DFT results

Compound & Space group & System & Functional & Remark & Theoretical electronic band gap [eV] & experimental value \\
\hline
wurtzite MgO & P63mc & - & PBE0@PBE & - & 5.8 & MgO (phase not stated): band gap = 7.8 eV (bulk value, approximate) \\
tetragonal CoMnNi$_6$ & #123 & - & vdW-DF-C09 & - & 0.0 & - \\
HfZrTi2O8 & I-4 & - & optB88-vdW & - & 3.1 & - \\
tetragonal MgO$_6$Sr$_2$W & #87 & - & r²SCAN & - & 3.5 & optical gap = 3.6 eV (at room temperature, from the onset of optical absorption) \\
tetragonal Al$_2$Ga$_3$InN$_6$ & #115 & (001) biaxial strain, ε = +3% & HSE06@PBE & - & 2.4 & - \\
triclinic Ge$_2$O$_8$SiSn & #2 & (001) biaxial strain, ε = +1% & GW (G₀W₀@PBE) & - & 3.8 & - \\
tetragonal Co$_3$Fe$_4$Ni & #139 & (100) biaxial strain, ε = -1.2% & rVV10 & - & 0.0 & - \\
trigonal S$_4$SnTi & #164 & (0001) biaxial strain, ε = +0.8% & GW (G₀W₀@PBE) & - & 1.1 & - \\
PaOBr3 & C2/m & - & rVV10 & - & 1.6 & - \\
monoclinic InLiO$_8$W$_2$ & #15 & shear strain of +4.5% between the [100] and [010] directions & HSE06@PBE & - & 4.9 & - \\
tetragonal O$_5$TiW & #107 & - & vdW-DF-cx & - & 0.7 & - \\
monoclinic As$_5$Ga$_3$Sb$_2$ & #8 & - & LDA & doubtful: the cells may differ in a second way, such as a distortion that only some of them made, so their differences needn't come from the stated change & 0.0 & - \\
zinc-blende CdTe & #216 & - & HSE06@PBE & - & 1.4 & band gap = 1.56 eV (bulk) \\
LuNbO4 & P-4m2 & - & GW (G₀W₀@PBE) & doubtful: the step to a band edge, which was taken from another method's bands, may not hold here & 1.2 & - \\
HfZrSi2O8 & I-4m2 & - & GLLB-SC & - & 8.3 & - \\
rhombohedral Ga$_4$N$_5$Y & #166 & using the YSc$_4$N$_5$ cell parameters & PBEsol & doubtful: the gap is so narrow that the bands may be crossed or inverted & 0.1 & - \\
rhombohedral I$_6$PbSn & #146 & -0.8% uniaxial deformation along [11-20] & PBE0@PBE & - & 2.0 & - \\
orthorhombic O$_6$Ti$_2$Zr & #71 & using the Hf$_2$ZrO$_6$ cell parameters & r²SCAN & - & 1.7 & - \\
triclinic As$_2$Li$_3$Mo$_2$O$_{14}$Sc & #2 & - & LDA & - & 2.8 & - \\
trigonal CGe$_2$Si$_3$ & #156 & (0001) biaxial strain, ε = +2.25% & LDA & - & 0.0 & - \\
CdZnW2O8 & P2 & +3% biaxial strain in the (010) plane & PBEsol & - & 2.8 & - \\
orthorhombic MoNbO$_4$ & #65 & - & r2SCAN+D3(BJ) & - & 0.0 & - \\
tetragonal C$_6$Si$_5$V & #115 & +2.25% axial strain along [001] at fixed cross-section & AM05 & - & 0.0 & - \\
rhombohedral C$_3$Hf$_2$NZr$_2$ & #166 & +1.6% biaxial strain parallel to (10-10), zero out-of-plane strain & PBE & - & 0.0 & - \\